Calculated properties

Within PBE0, hexagonal FeGe is found to have a volume per atom of 15.6 Å³ per atom. Experimentally, FeGe (P213) has a volume of 12.89 Å³/atom (diffraction).
Within B3LYP, demicheleite-(Br) (BiSBr) (remark: it relaxed far from the starting structure) is found to have a calculated minimum direct band gap of 2.98 eV. Experiment gives BiSBr (Pnma) a smallest direct gap of 2.25 eV (nanostructure, optical absorption).
Within HSE06+D3, yttrium gallium garnet (Y<sub>3</sub>Ga<sub>5</sub>O<sub>12</sub>) is found to have an elastic constant C<sub>33</sub> of 301 GPa, an elastic constant C<sub>44</sub> of 97.2 GPa and an elastic constant C<sub>66</sub> of 97.2 GPa. Experiment gives Y3Ga5O12 (Ia-3d) a C44 of 95.5 GPa (garnet).
Within DFT (LDA), Ba<sub>2</sub>TiGe<sub>2</sub>O<sub>8</sub> in Cmm2, No. 35 is found to have a high-frequency dielectric constant of 3.59.
EuIrGe<sub>3</sub> in I4mm, No. 107 was studied in vdW-DF-cx, where its unit-cell edge length a equals 4.401 Å and its unit-cell parameter c equals 10.001 Å. Experimentally, it has a = 4.43, c = 10.041 Å (tetragonal BaNiSn3-type, powder XRD).
defect chalcopyrite CdIn2Te4 in I-4 was studied in optB88-vdW, where its unit-cell edge length a equals 6.335 Å and its unit-cell parameter c equals 12.626 Å. In the lab, it shows a = 6.205, c = 12.4 Å (thiogallate).
Within r²SCAN+D3, Fe<sub>3</sub>P in I-4, No. 82 is found to have an elastic constant C<sub>33</sub> of 298 GPa, an elastic constant C<sub>44</sub> of 89.9 GPa and an elastic constant C<sub>66</sub> of 117 GPa.
Y<sub>5</sub>Sn<sub>3</sub> in P6<sub>3</sub>/mcm, No. 193 was studied in BLYP, where its formation energy per atom equals -0.68 eV atom⁻¹. In the lab, it shows a formation enthalpy of -582.4 kJ/mol (calorimetry).
alpha-NiS was studied in optB86b-vdW, where its formation energy per atom equals -0.35 eV atom⁻¹. Experimentally, NiS (P63/mmc) has a formation enthalpy of -92.8 kJ/mol (NiAs type, 298 K).
TiBr2 in P-3m1 was studied in MS2 (remark: in its own antiferromagnetic order), where its magnetization M equals 0.00 μB/atom.
Within DFT-PBEsol, CaFe4Sb12 in Im-3 is found to have a unit-cell edge length a of 9.063 Å. When CaFe4Sb12 (Im-3) is measured, a = 9.171 Å (skutterudite).
H-phase Ti<sub>2</sub>CS was studied in PBE+D3, where its volume per atom equals 12.1 Å³ per atom. Measurements on it find a volume of 12.49 Å³/atom (diffraction).